First-principles data

Compound  Space group  System  Theory  Remark  Highest optical phonon frequency at Γ [cm-1]  measured
magnesium aluminum selenide MgAl2Se4  Cccm  -  MACE-MPA-0 (machine-learned potential)  without LO-TO splitting  399  -
InAlPSb  R3m  +1.2% uniaxial strain along [1-100]  r²SCAN  without LO-TO splitting  425  -
RbBrCl2  R-3m  -  PBE0  without LO-TO splitting  283  -
iron copper sulfide FeCu4S4  I-42m  at 3 GPa  GGA-PBEsol  without LO-TO splitting  396  -
Mo-Pd compound MoPd3  P63/mmc  -  GGA-PBEsol  without LO-TO splitting  236  -
gamma′-Fe3PdN  -  -  GGA-PBEsol  without LO-TO splitting  643  -
RuSi  Immm  -  r²SCAN  without LO-TO splitting  492  -
AuAg2Zn  P4/mmm  on the lattice of AuCu2Zn  HSE  without LO-TO splitting  249  -
Ti-Ni compound TiNi5  Cmmm  -  EAM (force field)  without LO-TO splitting  342  -
B3PAsSb  Imm2  -  r²SCAN  without LO-TO splitting  731  -
TlCdFBr2  P21/m  -  r2SCAN+rVV10  without LO-TO splitting  334  -
potassium sodium lithium selenide KNaLi2Se2  P4mm  -  SevenNet-l3i5 (machine-learned potential)  without LO-TO splitting  354  -
zirconium tantalum niobium selenide Zr2TaNb5Se12  P1  -  GGA-PBEsol  without LO-TO splitting  271  -
Ba-Ni-Sn compound BaNiSn3  I4mm  -  HSE  without LO-TO splitting  189  -
alpha-Bi2SeO5  -  -  rVV10  without LO-TO splitting  744  -
InCuSb  F-43m  -  PET-OMat-S (machine-learned potential)  without LO-TO splitting  115  -
Ir-Ni-Ga compound Ir2NiGa  P4/mmm  -  GGA-PBEsol  without LO-TO splitting  254  -
anti-CdI2-type dititanium oxide  -  -2% uniaxial strain along [1-100]  GGA-PBEsol  without LO-TO splitting  513  -
TiNbGaAl  Pmmm  +2% biaxial strain in the (100) plane  GGA-PBEsol  without LO-TO splitting  321  -
ScAuTe2  R-3m  -  BEEF-vdW  without LO-TO splitting  230  -
Mg2NBr  R-3m  -  LDA  without LO-TO splitting  449  -
MoO3-II  P21/m  -  rVV10  without LO-TO splitting  994  MoO3 (orthorhombic alpha, Pnma): highest zone-centre phonon = 994 cm⁻¹ (powder, micro-Raman)
LaInSiSn  Pmmm  -  PET-OMAD-S (machine-learned potential)  without LO-TO splitting  194  -
SnSi3Ge6  Cm  at 8 GPa  PET-OMat-S (machine-learned potential)  without LO-TO splitting  431  -
tantalum carbide  Cmcm  -  GGA-PBEsol  without LO-TO splitting  617  -
KSbS2  P-3m1  -  HISS  without LO-TO splitting  266  -
WC-type molybdenum phosphide  -  -1.5% biaxial strain in the (11-20) plane  HSE  without LO-TO splitting  438  unstrained MoP (P-6m2): highest zone-centre phonon = 409 cm⁻¹ (single crystal, Raman at room temperature)
Rb2AsF5  I4mm  -  r²SCAN  without LO-TO splitting  611  -
Ir-Pd-Au-Zn compound Ir4PdAuZn6  I4/mmm  -1% uniaxial strain along [001]  PET-MAD-S 1.6 (machine-learned potential)  without LO-TO splitting  231  -
rhodium(III) bromide  C2/m  -  vdW-DF2  without LO-TO splitting  222  -
GeSi10C  P3m1  -0.75% biaxial strain in the (11-20) plane  GFN1-xTB (tight binding)  without LO-TO splitting  649  -
HfTi2S2Se4  P3m1  -  rVV10  without LO-TO splitting  321  -